{"compound": "ordered Ge₀.₂Si₀.₈C", "space_group": "R3m", "method": "r2SCAN", "average volume per atom [Å^3/atom]": 10.6}
{"compound": "SnCd₄GeO₈", "space_group": "C2/m", "system": "(010) biaxial strain, ε = +1%", "method": "r2SCAN", "average volume per atom [Å^3/atom]": 13.4}
{"compound": "Zn₂NF", "space_group": "I4₁/amd", "method": "PET-MAD-S 1.6 (machine-learned potential)", "average volume per atom [Å^3/atom]": 11.0}
{"compound": "hexagonal InGaO3", "space_group": "P63/mmc", "observed": "volume 11.42 Å³/atom (diffraction)", "method": "r2SCAN", "average volume per atom [Å^3/atom]": 11.5}